{"compound": "ordered ZnSe0.6Te0.4", "space_group": "Imm2", "system": "-1% [001] uniaxial strain", "method": "Stillinger-Weber (force field)", "atomic volume [A^3/atom]": 24.9}
{"compound": "PdPtTi2", "space_group": "Pmm2", "method": "MACE-MPA-0 (machine-learned potential)", "atomic volume [A^3/atom]": 15.6}
{"compound": "Au2InSb2Sn", "space_group": "R3m", "system": "under uniaxial strain of +1.5% in the [0001] direction, other dimensions fixed", "method": "PBE", "density of states within about 0.2 eV of the Fermi energy [states/eV per atom]": 0.457, "energy relative to the unstrained structure [meV per atom]": 1.260, "axial stress under uniaxial loading (tensile positive) [GPa]": 0.955}
{"compound": "AgFe5Ni4Pt2", "space_group": "Pmm2", "system": "sheared by +1.5% between the [010] and [001] axes", "method": "PBEsol", "net magnetic moment μ [Bohr magnetons per atom]": 1.38}
{"compound": "C6Si5Sn", "space_group": "P3m1", "system": "+2.4% biaxial strain parallel to (0001)", "method": "PBE", "atomic volume [A^3/atom]": 11.9}
{"compound": "Si3Sn", "space_group": "Fm-3m", "method": "PET-OMat-S (machine-learned potential)", "atomic volume [A^3/atom]": 18.2}
{"compound": "S4SnTi", "system": "ultrathin sheet, constrained to the ZrSnS4 lattice", "method": "PBEsol", "mean distance to the closest neighbouring atom [Å]": 2.483, "vertical distance between the top and bottom atoms [Å]": 2.799, "average Ti-site bond length (6 nearest neighbors) [Å]": 2.466}
{"compound": "L12 Pd3Pt", "space_group": "Pm-3m", "method": "WC", "density of states within about 0.2 eV of the Fermi energy [states/eV per atom]": 1.983, "Fermi velocity averaged over the Fermi surface [10⁵ m/s]": 2.672}
{"compound": "lithium indate", "space_group": "P4/nmm", "method": "LDA", "lowest optical phonon frequency at Γ (imaginary shown as negative) [cm^-1]": 62.19}
{"compound": "AlBSb2", "space_group": "R3m", "system": "+2.25% biaxial strain parallel to (0001)", "method": "r2SCAN", "atomic volume [A^3/atom]": 24.7}
{"compound": "ordered SrHf0.5Ti0.5O3", "space_group": "I4/m", "system": "+2.4% biaxial strain parallel to (110)", "method": "PBEsol", "mean biaxial stress (tension positive) [GPa]": 8.437}
{"compound": "tantalum monoarsenide", "space_group": "I4_1md", "method": "BLYP", "elastic constant C44 [GPa]": 69.10}
{"compound": "NbScSi2Te8", "space_group": "Cm", "method": "PET-MAD-S 1.6 (machine-learned potential)", "atomic volume [A^3/atom]": 29.4}
{"compound": "C2SiV", "space_group": "P6_3mc", "system": "-1.5% [1-100] uniaxial strain", "method": "r²SCAN+rVV10", "density of states within about 0.2 eV of the Fermi energy [states/eV per atom]": 0.463}
{"compound": "AlCu3", "space_group": "P4/mmm", "method": "PBEsol", "atomic volume [A^3/atom]": 12.0}
{"compound": "SrO", "space_group": "P4/nmm", "method": "GW (G0W0 from PBE)", "calculated minimum direct energy gap [eV]": 4.698, "lab value": "SrO (NaCl structure, Fm-3m): smallest direct gap 5.79 eV (2 K, at X)"}
{"compound": "L10 FeNi", "method": "PBE", "net magnetic moment μ [Bohr magnetons per atom]": 1.57, "lab value": "Fe0.5Ni0.5 (alloy, Fm-3m): saturation moment per atom 1.65 μB (magnetisation)"}
{"compound": "ordered Ga0.75Al0.25P0.125As0.875", "space_group": "P3m1", "method": "PBEsol", "reciprocal of the direction-averaged inverse hole effective mass [m_e]": 0.148}
{"compound": "In4PAs3", "space_group": "I-42m", "method": "PET-OMAD-S (machine-learned potential)", "remark": "without LO-TO splitting", "highest phonon wavenumber at q = 0 (without LO–TO splitting) [cm^-1]": 304}
{"compound": "tetragonal zirconium oxide", "method": "r2SCAN", "remark": "doubtful: it includes the strain energy of another functional's geometry", "relative energy (fluorite-type polymorph taken as zero) [meV per atom]": -27.70}
{"compound": "ordered PdTe0.5Se1.5", "space_group": "P2_1", "system": "-0.75% biaxial strain parallel to (010)", "method": "MACE-MPA-0 (machine-learned potential)", "energy relative to the unstrained structure [meV per atom]": 0.608, "mean biaxial stress (tension positive) [GPa]": -0.626}
{"compound": "boron nitride", "system": "ultrathin sheet, isotropic in-plane strain of +2.25%", "method": "PBE", "lowest optical phonon frequency at Γ (imaginary shown as negative) [cm^-1]": 805.5}
{"compound": "Ga4Te3Se", "space_group": "P3m1", "system": "+0.75% biaxial strain in the (0001) plane", "method": "PBE+D3(BJ)", "remark": "doubtful: the gap is so narrow that the bands may be inverted", "effective mass of electrons [m_e]": 0.09}
{"compound": "ordered Nb0.5Ta0.5C", "space_group": "P4/mmm", "method": "PBE", "density of states within about 0.2 eV of the Fermi energy [states/eV per atom]": 0.338, "Fermi velocity averaged over the Fermi surface [10⁵ m/s]": 8.470}
{"compound": "LaNaO6Zr2", "space_group": "Pmm2", "system": "pressurized to 3 GPa", "method": "PBE", "remark": "doubtful", "reciprocal of the direction-averaged inverse hole effective mass [m_e]": 1.868}
{"compound": "3C-carborundum", "space_group": "F-43m", "system": "+0.5% biaxial strain parallel to (001)", "method": "GFN1-xTB (tight binding)", "energy relative to the unstrained structure [meV per atom]": 0.614, "mean biaxial stress (tension positive) [GPa]": 1.740}
{"compound": "ordered Cd0.25Mg0.25Zn0.5Se", "space_group": "P-42m", "system": "+0.8% biaxial strain parallel to (110)", "method": "PET-OMat-S (machine-learned potential)", "energy relative to the unstrained structure [meV per atom]": 0.983, "mean biaxial stress (tension positive) [GPa]": 0.744}
{"compound": "tetragonal silicon(IV) sulfide", "system": "-0.8% biaxial strain parallel to (001)", "method": "revPBE+D3(BJ)", "remark": "doubtful: it relaxed to a cell whose proportions differ from the given one's by over 8%", "energy relative to the unstrained structure [meV per atom]": 0.210, "mean biaxial stress (tension positive) [GPa]": -0.220}
{"compound": "Mg2SSe", "space_group": "R-3m", "system": "-2.4% biaxial strain in the (11-20) plane", "method": "PET-OMat-S (machine-learned potential)", "remark": "without LO-TO splitting", "highest phonon wavenumber at q = 0 (without LO–TO splitting) [cm^-1]": 346}
{"compound": "ordered MnGa0.5Al0.5Sn", "space_group": "P4mm", "system": "ferromagnetic", "method": "PBE", "heat of formation [eV/atom]": -0.06}
{"compound": "BiNbO5", "space_group": "Cc", "method": "SevenNet-l3i5 (machine-learned potential)", "remark": "without LO-TO splitting", "highest phonon wavenumber at q = 0 (without LO–TO splitting) [cm^-1]": 861}
{"compound": "AlAsIn2P2", "space_group": "P3m1", "system": "pressurized to 0.5 GPa", "method": "LDA", "calculated Eg [eV]": 0.62}